Formula & Space group & Case & Method & Remark & Result & experiment \\
\hline
Ta-Mo compound TaMo$_{2}$ & #123 & neutral molybdenum vacancy (next to 10 Mo and 4 Ta), 24-atom cell, Ta-rich & DFT (LDA) & doubtful: it includes the strain energy of another functional's geometry & formation energy 3.70 eV & - \\
rhombohedral lanthanum aluminate & - & - & MACE-MPA-0 (machine-learned potential) & - & volume 11.2 Å³/atom & volume = 11.05 Å³/atom (diffraction) \\
Nb3Ni5Sb5 & C2 & neutral Ni-on-Nb antisite (site 2 of 2), 26-atom cell, from the pure elements & N12 & doubtful: it includes the strain energy of another functional's geometry & formation energy 2.18 eV & - \\
Pd$_{2}$NiF$_{8}$ (palladium nickel fluoride) & #12 & (100)-oriented surface, 4.5 Å film & DFT-PBEsol & not the ground state & calculated band gap 0.00 eV & - \\
Ba$_{4}$LaO$_{5}$ (barium lanthanum oxide) & #79 & (100)-oriented surface, 12.8 Å film & DFT-PBEsol & - & surface energy 0.61 J/m2 & - \\
Zr$_{12}$AlIn$_{5}$N$_{6}$ (zirconium aluminum indium nitride) & #189 & - & DFT-HSE06 & - & density of states within about 0.4 eV of the Fermi level 0.301 states/eV per atom & - \\
double perovskite strontium aluminum tantalate & #225 & bismuth substituting for strontium, 1 in 8 & optB88-vdW & - & net spin moment of the cell 1 μB; largest spin moment on one atom 0.546 μB & - \\
Hf2TiSe6 & P-31m & - & r2SCAN+D3(BJ) & - & volume 24.1 Å³/atom & - \\
HfTa$_{2}$TiSe$_{8}$ (hafnium tantalum titanium selenide) & #8 & free-standing 2D crystal, 1 layer & HSE06+D3(BJ) & - & density of states within about 0.2 eV of the Fermi level 0.340 states/eV per atom & - \\
Cr-Co compound Cr$_{7}$Co & #229 & far pair & mBEEF & doubtful: it includes the strain energy of another functional's geometry & interaction energy of the pair (negative for attraction) 4.176 eV & - \\
Ag$_{2}$TeS & #1 & platinum substituting for silver (site 3 of 4), 1 in 16 & DFT-r2SCAN & doubtful: it includes the strain energy of another functional's geometry & substitution energy -0.11 eV & - \\
stannite Cu$_{2}$ZnSiTe$_{4}$ & #121 & antimony substituting for tellurium, 1 in 16 & AM05 & doubtful: it includes the strain energy of another functional's geometry & substitution energy 0.72 eV & - \\
scandium monoxide (ScO) & #194 & nitrogen substituting for oxygen, 1 in 18 & DFT-PBEsol & - & substitution energy 1.84 eV & - \\
PdBr3 & C2/m & sheet, 3 layers & r2SCAN+D3(BJ) & doubtful: the cells may differ in a second way, such as a distortion that only some of them made, so their differences needn't come from the stated change & density of states within about 0.2 eV of the Fermi level 0.761 states/eV per atom & - \\
Pt & P63/mmc & (0001) surface, 11.5 Å film & DFT-r2SCAN & - & surface energy 1.50 J/m2 & Pt (Fm-3m): mean surface energy = 2.28 J/m² (polycrystal) \\
BaPd2Ga & P63/mmc & (10-10) surface, 11.4 Å film & DFT-HSE06 & doubtful: it includes the strain energy of another functional's geometry & surface energy 1.01 J/m2 & - \\
Au1 Pt2 Te3 (0001) surface & P$\bar{3}$m1 & 5.1 Å film & DFT-r2SCAN & - & density of states within about 0.2 eV of the Fermi level 0.260 states/eV per atom & - \\
LaNiCuSi$_{2}$ (lanthanum nickel copper silicide) & #129 & - & DFT-PBEsol & - & volume 16.1 Å³/atom & - \\
Mg-Ir-In compound MgIr$_{2}$In & #225 & cadmium substituting for magnesium, 1 in 8 & DFT (LDA) & - & density of states within about 0.4 eV of the Fermi level 0.376 states/eV per atom & - \\
TiNbCAs & #187 & phosphorus substituting for arsenic (next to 6 Ti), 1 in 8 & DFT-PBEsol & - & density of states within about 0.4 eV of the Fermi level 0.345 states/eV per atom & - \\
LaHfAs2 & R-3m & - & optB86b-vdW & - & density of states within about 0.2 eV of the Fermi level 0.412 states/eV per atom; mean Fermi velocity 5.908 10⁵ m/s & - \\
Hf$_{4}$C$_{2}$SbTe & #187 & molybdenum substituting for antimony, 1 in 4 & r2SCAN+SOC & - & density of states within about 0.4 eV of the Fermi level 0.325 states/eV per atom & - \\
Cs2TlVSe4 & I-42m & (001) surface, 11.5 Å film & HISS & - & calculated smallest direct gap 1.993 eV & - \\
Zr2NiAsP & P63/mmc & neutral Ni-on-As antisite, 30-atom cell, from the pure elements & MACE-MPA-0 (machine-learned potential) & - & formation energy 2.37 eV & - \\
K8Sc4In4PO15 & Cm & - & HSE12s & - & calculated widest gap near the Fermi level 1.823 eV; calculated gap between filled and empty levels 1.511 eV; largest spin moment on one atom 0.351 μB & - \\
Ca-Mg-Zn compound Ca$_{2}$Mg$_{3}$Zn & #194 & neutral magnesium vacancy, 36-atom cell & r2SCAN+D4 & - & density of states within about 0.4 eV of the Fermi level 0.556 states/eV per atom & - \\
La$_{4}$AsTe$_{3}$ & #166 & neutral tellurium vacancy (site 2 of 2), 32-atom cell, from the pure elements & DFT-HSE06 & doubtful: it includes the strain energy of another functional's geometry & formation energy 4.19 eV & - \\
NbV$_{3}$O$_{8}$ (niobium vanadium oxide) & #12 & - & SevenNet-0 (machine-learned potential) & - & highest zone-centre vibration of the computed cell 803.3 cm⁻¹ & - \\
Al$_{8}$As$_{3}$Sb$_{5}$ & #6 & phosphorus substituting for antimony (site 2 of 4), 1 in 20 & DFT-HSE06 & - & calculated widest gap near the Fermi level 1.417 eV; calculated gap between filled and empty levels 1.417 eV & - \\
Ru-Pd-Zn-Ga compound RuPdZnGa & #216 & (110)-oriented surface, 4.2 Å film & DFT-HSE06 & doubtful: it includes the strain energy of another functional's geometry & surface energy 1.67 J/m2 & - \\
Pb2GeBr6 & P-31m & neutral Pb-on-Br antisite, 27-atom cell, from the pure elements & r2SCAN+rVV10+SOC & doubtful & formation energy 2.89 eV & - \\
Ag2ZnSnS4 & I-42m & Cr substituting for Ag, 25% Cr & DFT-HSE06 & - & calculated gap between filled and empty levels 0.105 eV; net spin moment of the cell 4.998 μB; largest spin moment on one atom 4.051 μB & - \\